Calculated properties

compound  symmetry  method  remark  result  experimental value
Ti2Pd3Ag  P4/mmm, tetragonal  MACE-MPA-0 (machine-learned potential)  -  elastic stiffness c44 52.86 GPa; VRH Poisson's ratio 0.371; aggregate compressional wave velocity V_P 4.359 km s⁻¹; speed of sound (shear waves, polycrystal) 1.976 km s⁻¹; θ_D^el 262.4 K  -
Ta3Pd2  I4/mmm  EAM (force field)  -  elastic stiffness c44 82.58 GPa; VRH Poisson's ratio 0.366  -
lead(II) sulfide  P6_3/mmc, hexagonal  MACE-MPA-0 (machine-learned potential)  -  elastic stiffness c44 27.90 GPa; VRH Poisson's ratio 0.303; aggregate compressional wave velocity V_P 3.257 km s⁻¹; speed of sound (shear waves, polycrystal) 1.730 km s⁻¹; θ_D^el 190.5 K  PbS (Fm-3m): Poisson's ratio = 0.267 (isotropic-solid value), longitudinal speed of sound = 3.649 km/s (295 K, Voigt-Reuss-Hill average of measured elastic constants); PbS (NaCl type, Fm-3m): transverse speed of sound = 1910 m/s; PbS (rock salt, Fm-3m): Debye temperature = 229 K (300 K)
SrSiV2O8  P-3, trigonal  DFT-PBEsol  doubtful: the cell is unstable against strain in DFT  elastic stiffness c44 37.36 GPa; VRH Poisson's ratio 0.273; aggregate compressional wave velocity V_P 6.072 km s⁻¹; speed of sound (shear waves, polycrystal) 3.391 km s⁻¹; θ_D^el 474.4 K  -
Fe4CoAl  P4/mmm, tetragonal  PET-OMat-S (machine-learned potential)  -  elastic stiffness c44 112.7 GPa; VRH Poisson's ratio 0.254; aggregate compressional wave velocity V_P 5.728 km s⁻¹; speed of sound (shear waves, polycrystal) 3.292 km s⁻¹; θ_D^el 480.4 K  -
HgP2  P43212  PET-MAD-S 1.6 (machine-learned potential)  -  elastic stiffness c44 27.35 GPa; VRH Poisson's ratio 0.288; aggregate compressional wave velocity V_P 3.758 km s⁻¹; speed of sound (shear waves, polycrystal) 2.049 km s⁻¹; θ_D^el 238.3 K  -
Mg5Pd4Ni  P4/mmm, tetragonal  MACE-MPA-0 (machine-learned potential)  doubtful: it relaxed to a cell whose proportions differ from the given one's by over 8%  elastic stiffness c44 57.47 GPa; VRH Poisson's ratio 0.322; aggregate compressional wave velocity V_P 4.577 km s⁻¹; speed of sound (shear waves, polycrystal) 2.346 km s⁻¹; θ_D^el 312.5 K  -
LaAg3In2  P63/mmc  PET-OMAD-S (machine-learned potential)  -  elastic stiffness c44 10.21 GPa; VRH Poisson's ratio 0.407; aggregate compressional wave velocity V_P 3.224 km s⁻¹; speed of sound (shear waves, polycrystal) 1.276 km s⁻¹; θ_D^el 153.7 K  -
Cd4HgSe2Te3  R3m  Stillinger-Weber (force field)  -  elastic stiffness c44 19.78 GPa; VRH Poisson's ratio 0.297; aggregate compressional wave velocity V_P 3.460 km s⁻¹; speed of sound (shear waves, polycrystal) 1.859 km s⁻¹; θ_D^el 196.0 K  -
TeP2O6Cl2  P-3, trigonal  SevenNet-0+D3(BJ) (machine-learned potential)  -  elastic stiffness c44 6.82 GPa; maximum zone-centre phonon frequency ω_max of the modelled cell 965.8 cm-1; VRH Poisson's ratio 0.165  -
Zr2Ni2Ag  P4/mbm  PET-OMat-S (machine-learned potential)  -  elastic stiffness c44 53.59 GPa; VRH Poisson's ratio 0.345; aggregate compressional wave velocity V_P 4.790 km s⁻¹; speed of sound (shear waves, polycrystal) 2.329 km s⁻¹; θ_D^el 304.6 K  -
Au2Ag7  P-62m, hexagonal  PET-OMat-S (machine-learned potential)  -  elastic stiffness c44 11.86 GPa; VRH Poisson's ratio 0.402; aggregate compressional wave velocity V_P 3.235 km s⁻¹; speed of sound (shear waves, polycrystal) 1.312 km s⁻¹; θ_D^el 168.8 K  -
CaCu2Zn2  I4/mmm  SevenNet-0 (machine-learned potential)  -  elastic stiffness c44 15.57 GPa; VRH Poisson's ratio 0.388; aggregate compressional wave velocity V_P 3.804 km s⁻¹; speed of sound (shear waves, polycrystal) 1.625 km s⁻¹; θ_D^el 209.0 K  -
TiTaMoIr  F-43m, cubic  DFT-PBEsol  -  elastic stiffness c44 102.3 GPa; VRH Poisson's ratio 0.292; aggregate compressional wave velocity V_P 5.470 km s⁻¹; speed of sound (shear waves, polycrystal) 2.966 km s⁻¹; θ_D^el 396.1 K  -
MnPbTeO6  P312  MACE-MPA-0 (machine-learned potential)  not the ground state  elastic stiffness c44 33.73 GPa; VRH Poisson's ratio 0.296; aggregate compressional wave velocity V_P 4.762 km s⁻¹; speed of sound (shear waves, polycrystal) 2.562 km s⁻¹; θ_D^el 352.5 K  -
Pt3AuZn4  P4/mmm, tetragonal  SevenNet-l3i5 (machine-learned potential)  -  elastic stiffness c44 24.57 GPa; VRH Poisson's ratio 0.417; aggregate compressional wave velocity V_P 3.732 km s⁻¹; speed of sound (shear waves, polycrystal) 1.410 km s⁻¹; θ_D^el 192.8 K  -
BaCuPS4  I-4, tetragonal  PET-OMat-S (machine-learned potential)  -  elastic stiffness c44 8.54 GPa; VRH Poisson's ratio 0.363; aggregate compressional wave velocity V_P 3.744 km s⁻¹; speed of sound (shear waves, polycrystal) 1.735 km s⁻¹; θ_D^el 194.2 K  -
La2Ni4P3  I-4m2, tetragonal  MACE-MPA-0 (machine-learned potential)  -  elastic stiffness c44 46.99 GPa; VRH Poisson's ratio 0.316; aggregate compressional wave velocity V_P 5.292 km s⁻¹; speed of sound (shear waves, polycrystal) 2.743 km s⁻¹; θ_D^el 358.7 K  -
La2Pt2Au  P4/mbm, tetragonal  DFT-PBEsol  -  elastic stiffness c44 35.34 GPa; VRH Poisson's ratio 0.377; aggregate compressional wave velocity V_P 3.287 km s⁻¹; speed of sound (shear waves, polycrystal) 1.459 km s⁻¹; θ_D^el 172.4 K  -
InGa4As2Sb3  R3m, rhombohedral  PET-MAD-S 1.6 (machine-learned potential)  -  elastic stiffness c44 27.80 GPa; VRH Poisson's ratio 0.255; Vickers hardness predicted by an empirical model 4.685 GPa; aggregate compressional wave velocity V_P 4.151 km s⁻¹; speed of sound (shear waves, polycrystal) 2.381 km s⁻¹; θ_D^el 260.6 K  -
AlSiO3  P-31m, trigonal  DFT-HSE06  -  elastic stiffness c44 64.80 GPa; VRH Poisson's ratio 0.257; aggregate compressional wave velocity V_P 9.648 km s⁻¹; speed of sound (shear waves, polycrystal) 5.519 km s⁻¹; θ_D^el 827.7 K  -
ZrOs3B2  P6/mmm  MACE-MPA-0 (machine-learned potential)  -  elastic stiffness c44 138.2 GPa; maximum zone-centre phonon frequency ω_max of the modelled cell 705.0 cm-1; VRH Poisson's ratio 0.333; aggregate compressional wave velocity V_P 5.202 km s⁻¹; speed of sound (shear waves, polycrystal) 2.602 km s⁻¹; θ_D^el 369.9 K  -
Sr6Pt2Au  P-31m, trigonal  PET-MAD-S 1.6 (machine-learned potential)  -  elastic stiffness c44 13.96 GPa; VRH Poisson's ratio 0.301; aggregate compressional wave velocity V_P 2.896 km s⁻¹; speed of sound (shear waves, polycrystal) 1.545 km s⁻¹; θ_D^el 151.3 K  -
V4MoIr5  P4/mmm  PET-MAD-S 1.6 (machine-learned potential)  -  elastic stiffness c44 131.2 GPa; VRH Poisson's ratio 0.300; aggregate compressional wave velocity V_P 5.217 km s⁻¹; speed of sound (shear waves, polycrystal) 2.786 km s⁻¹; θ_D^el 385.4 K  -